Simulation summary

Within rev-vdW-DF2, In2PH4I3 in #156 is found to have a volume of 24.5 Å^3/atom.
beta-CsSiH3 was studied in r2SCAN+rVV10, where its volume equals 20.4 Å^3/atom.
Within DFT-r2SCAN, Ti2MoP2H2 in #166 is found to have a volume of 11.5 Å^3/atom.
Within DFT-HSE06, KClO3 in R3m is found to have a volume of 17.5 Å^3/atom. In the lab, KClO3 (P21/m) shows a volume of 17.05 Å³/atom (diffraction).
BaZn(CO3)2 in #167 was studied in DFT-r2SCAN, where its volume equals 12.4 Å^3/atom.
AgTmTe2 in #156 was studied in r2SCAN+rVV10, where its volume equals 30.7 Å^3/atom.
Within DFT-PBE, K3I2 in P-3m1 is found to have a volume of 54.2 Å^3/atom.
Within r2SCAN+rVV10, GaGeSe in #186 is found to have a volume of 24.1 Å^3/atom.
Within DFT-r2SCAN, AsPO4 in #9 is found to have a volume of 13.2 Å^3/atom. In experiments on AsPO4 (Pnma), the volume is 12.71 Å³/atom (diffraction).
BaHf2Se4 in #12 was studied in r2SCAN+rVV10, where its volume equals 27.0 Å^3/atom.
AcNi4Ge in #187 was studied in DFT-r2SCAN, where its volume equals 15.4 Å^3/atom.
NaCo2AuO4 in #187 was studied in r2SCAN+U, where its volume equals 10.2 Å^3/atom.
Within DFT-r2SCAN, MgAuGa4 in I4/mcm is found to have a volume of 18.4 Å^3/atom.
Within r2SCAN+rVV10, LaYIrI in #164 is found to have a volume of 29.6 Å^3/atom.
Within DFT-r2SCAN, Rh3Sn in I4/mmm is found to have a volume of 15.1 Å^3/atom.
Within r2SCAN+rVV10, SrSnBrF3 in #129 is found to have a volume of 20.2 Å^3/atom.